Simulation summary

Calculations on TiZrSr2O6 (P4mm) (on the lattice of Ba2ZrTiO6) with DFT-r2SCAN yield a calculated minimum direct band gap of 2.953 eV.
With LAK, we obtain for HfAl2PbO6 (I-42m) (remark: doubtful: it includes the strain energy of another functional's geometry) an E_form of -2.87 eV atom⁻¹.
With WC, we obtain for hafnium silicate (HfSiO4) (Pmc2_1) a calculated minimum direct band gap of 4.919 eV.
With DFT-r2SCAN, we obtain for lautite (CuAsS) (+1% biaxial strain in the (010) plane) a volume of 19.5 Å³ per atom. When unstrained CuAsS (Pnma) is measured, the volume is 19.35 Å³/atom (298 K, diffraction).
With optB88-vdW, we obtain for ZrHfSSe3 (P3m1) (remark: without LO-TO splitting) a maximum zone-center phonon frequency (no LO-TO splitting) of 310 cm^-1.
With PET-OMat-S (machine-learned potential), we obtain for AuCuGa2O4 (P-6m2) (at 9 GPa) a volume of 11.3 Å³ per atom.
With DFT-HSE06, we obtain for RbAlPBr (Cc) a calculated minimum direct band gap of 2.903 eV.
With GW (G0W0 from PBE), we obtain for rutile titanium dioxide (P4_2/mnm) a calculated minimum direct band gap of 3.151 eV. As measured, TiO2 (P42/mnm) has a smallest direct gap of 3.2 eV (rutile).
Calculations on sodium tellurite (Na2TeO3) (Pma2) (-0.75% uniaxial strain along [100]) with DFT-PBEsol yield a d_max from Na to its first coordination shell of 2.488 Å and a mean transverse strain ε_trans of 0.189 %.
Calculations on ScGaO3 (R3c) with PET-OMat-S (machine-learned potential) yield a volume of 11.0 Å³ per atom.
Calculations on CuNi2Co (C2/m) with DFT-PBEsol yield a density of states N(E) averaged over approximately EF ± 0.2 eV of 1.067 states/eV per atom, an average electron speed at the Fermi level of 2.586 10⁵ m/s, a DOS spin polarization near EF of -67.75 % and a maximum spin magnetic moment on a single atom of 1.658 μB.
With DFT-PBEsol, we obtain for AlFeLa2O6 (P4/mmm) (at 10 GPa) (remark: doubtful) a maximum spin magnetic moment on a single atom of 2.062 μB.
With rSCAN, we obtain for Bi4SSeTe4 (C2/m) a calculated Eg of 0.29 eV.
With PBE+D3(BJ), we obtain for ordered Sn0.5Ge0.5Se2 (P2/m) (+3% biaxial strain in the (100) plane, other dimensions held) a mean in-plane stress (negative in compression) of 3.720 GPa.
Calculations on NbKSe3 (R3m) with DFT-r2SCAN yield a harmonic mean of the directional hole effective masses of 0.515 m_0.
Calculations on NiFe (R-3m) with DFT-PBEsol yield a volume of 10.8 Å³ per atom. When NiFe (P4/mmm) is measured, the volume is 11.49 Å³/atom (diffraction).
Calculations on TaWRu6 (P4/mmm) with DFT-r2SCAN yield a volume of 14.4 Å³ per atom.
Calculations on ordered In0.5Al0.5N (P3m1) with DFT (LDA) yield a lattice constant a of 3.283 Å, a lattice parameter c of 5.412 Å, a crystallographic density Dx of 5.582 g/cm^3, a mean nearest-neighbour (NN) spacing of 1.940 Å, a minimum first-shell distance around N of 1.855 Å and a d_max from N to its first coordination shell of 2.158 Å.
With DFT-PBE, we obtain for GaB4As5 (R3m) a density of states N(E) averaged over approximately EF ± 0.2 eV of 0.046 states/eV per atom.
Calculations on Ge2As2Te5 (P-3m1) with rev-vdW-DF2 yield a volume of 27.6 Å³ per atom.
Calculations on SnMgSeTe (Ima2) with revTPSS (remark: doubtful: it includes the strain energy of another functional's geometry) yield an E_form of -0.64 eV atom⁻¹.
Calculations on rhombohedral antimony with DFT-PBEsol (remark: doubtful) yield a density of states N(E) averaged over approximately EF ± 0.4 eV of 0.181 states/eV per atom.
Calculations on ordered W0.5Mo0.5S2 (P2/m) with r2SCAN+rVV10 (remark: doubtful: it includes the strain energy of another functional's geometry) yield an E_form of -0.71 eV atom⁻¹.
Calculations on ordered Sn0.5Ge0.5 (P6_3/mmc) with RPBE (remark: doubtful: it relaxed to a cell whose proportions differ from the given one's by over 8%) yield a volume of 25.9 Å³ per atom.
With DFT-r2SCAN, we obtain for IrCo (P4/nmm) (P4/nmm order with 17% unlike pairs) a density of states N(E) averaged over approximately EF ± 0.4 eV of 1.030 states/eV per atom, a DOS spin polarization near EF of -41.29 % and a maximum spin magnetic moment on a single atom of 2.006 μB.
With PBE+D3(BJ), we obtain for In4Ga4P5As3 (Cm) (+0.8% uniaxial strain along [010]) a harmonic mean of the directional hole effective masses of 0.107 m_0, an energy relative to the unstrained structure of 0.461 meV per atom and a uniaxial normal stress (compression negative) of 0.743 GPa.
With MACE-MPA-0+D3(BJ) (machine-learned potential), we obtain for 3R-MoSSe a volume of 18.6 Å³ per atom.
With EAM (force field), we obtain for Cu6Au (R-3m) a softest optical mode frequency at q = 0 (negative if unstable) of 30.11 cm^-1.
Calculations on V4Mn3PbO12 (Im-3) with DFT (LDA) yield a density of states N(E) averaged over approximately EF ± 0.4 eV of 0.539 states/eV per atom, a DOS spin polarization near EF of 38.16 % and a maximum spin magnetic moment on a single atom of 3.634 μB.
Calculations on Zn2CdCa2O5 (R3m) with MACE-MPA-0 (machine-learned potential) yield a compression modulus of 87 GPa.
Calculations on a sheet of WMoS2Se2 (+0.8% uniaxial strain along a shortest lattice vector) with DFT-r2SCAN yield an EA of 4.16 eV.
Calculations on TaPb2LaO6 (R-3) (R-3 order with 64% unlike pairs) with DFT-PBEsol yield a volume of 15.6 Å³ per atom.